Task: estimate the MS2 result for a 2D form of HfS8Sn2Zr (space group Pm) (layer number N = 1).
Answer: electron affinity 5.23 eV

Q: What does PBEsol give for the (100) surface of ZrO2 (space group Pca21) (5.3 Å film) (remark: doubtful: the cells may differ in a second way, such as a distortion that only some of them made, so their differences needn't come from the stated change)?
A: The average distance from each atom to its closest neighbor is 2.006 Å and the minimum distance between any two atoms is 2.002 Å.

Task: estimate the HSE06@PBE result for alpha-OPb.
Answer: computed Eg 2.01 eV
In the lab, it shows a band gap of 1.92 eV (α-OPb litharge, tetragonal).

Task: estimate the r²SCAN result for rutile HfO2.
Answer: orientationally averaged effective hole mass (harmonic average) 1.927 m0

Task: estimate the PBE+rVV10L result for AsBrTa (space group R3m).
Answer: near-Fermi-level density of states (DOS, window half-width ≈ 0.2 eV) 0.959 states/eV per atom and average vF 2.100 10⁵ m/s

Task: estimate the PBE result for enargite-type Cu3PSe4 (remark: doubtful).
Answer: computed largest gap near EF 0.263 eV
Experiment gives it a band gap of 1.4 eV (powder, 295 K, diffuse reflectance).

Task: estimate the HSEsol result for a gallium dopant on a titanium site in cubic O3SrTi (space group Pm-3m) (substituted fraction x = 1/8) (remark: doubtful).
Answer: net magnetic moment of the simulation cell (spin only) 0.500 μ_B and maximum spin magnetic moment on a single atom 0.069 μ_B

Q: What does PBEsol give for K3NdO8P2 (space group P21/m)?
A: The maximum spin magnetic moment on a single atom is 2.820 μ_B.

Task: estimate the PBE result for a (11-20) film of PtCu (about 10 Å thick ({110} on the underlying cubic axes)).
Answer: computed Eg 0.00 eV

Task: estimate the WC result for BaO6PbSnZr (space group F-43m).
Answer: ΔHf -2.43 eV/atom

Q: What does r²SCAN give for a 2D form of Hf2Se6Ti (space group C2/m) (layer number N = 1)?
A: The E_vac − E_VBM is 5.56 eV.

Q: What does PBEsol give for Li2FeCoO4 (space group C2/m)?
A: The computed Eg is 0.00 eV.

Task: estimate the PET-OMat-S (machine-learned potential) result for a (100)-oriented anti-rutile NTi2 surface (t_film = 19.8 Å).
Answer: surface energy γ 2.55 J/m²

Task: estimate the PBE0@PBE result for a (111)-oriented Mg3P2 surface (space group Pn-3m) (t_film = 3.5 Å).
Answer: computed smallest valence-to-conduction band gap at the same k-point 2.764 eV
In the lab, bulk Mg3P2 (Ia-3) shows a band gap of 1.6 eV (approximate value).

Q: What does PBEsol+D3 give for a 2D form of In2SSe (space group P-3m1) (2L)?
A: The me* is 0.16 m0.

Task: estimate the PBEsol result for K substituting for Ba in Ba2CaWO6 (space group I4/m) (1 in 6) (remark: doubtful: the moment doesn't fit the electron count, so bands are partly filled on this k-mesh).
Answer: net magnetic moment of the simulation cell (spin only) 0.850 μ_B and maximum spin magnetic moment on a single atom 0.072 μ_B

Q: What does rVV10 give for an yttrium dopant on a hafnium site in HfO4Zr (space group P-4m2) (25% Y substitution)?
A: The net magnetic moment of the simulation cell (spin only) is 0.990 μ_B and the maximum spin magnetic moment on a single atom is 0.074 μ_B.

Q: What does PBE give for a copper dopant on a strontium site in ClNSr2 (space group R-3m) (substituted fraction x = 1/14)?
A: The ΔE_sub is 3.10 eV.

Task: estimate the LDA result for CGe2Si2Sn (space group P3m1).
Answer: cell volume per atom 18.9 Å^3/atom

Q: What does PW91 give for a 2D form of HfSe6TaZr?
A: The workfunction is 5.00 eV.

Q: What does MACE-MPA-0 (machine-learned potential) give for a (10-10)-oriented GaGdMg surface (space group P-62m) (t_film = 6.3 Å)?
A: The surface energy γ is 1.19 J/m².

Task: estimate the HSE06 result for a neutral Li vacancy (10-fold site) in Li2Zn2PAs (space group R3m) (under +1.2% of biaxial strain in the (0001) plane ({111} on the underlying cubic axes), 24-atom cell).
Answer: computed largest gap near EF 1.572 eV and computed energy separation between the highest filled and lowest empty states 0.000 eV

Q: What does HSE06@PBE give for a neutral germanium monovacancy in GePb2S4 (space group P21/c) (28-site supercell)?
A: The computed largest gap near EF is 2.259 eV and the computed energy separation between the highest filled and lowest empty states is 2.259 eV.
Measurements on undoped GePb2S4 (α, monoclinic, P21/c) find a band gap of 2.29 eV.

Q: What does r²SCAN give for a (11-20)-oriented AlGa3InP5 surface (space group R3m) (t_film = 3.9 Å)?
A: The average distance from each atom to its closest neighbor is 2.306 Å, the film thickness t from the outermost nuclear positions is 2.721 Å and the minimum distance between any two atoms is 2.278 Å.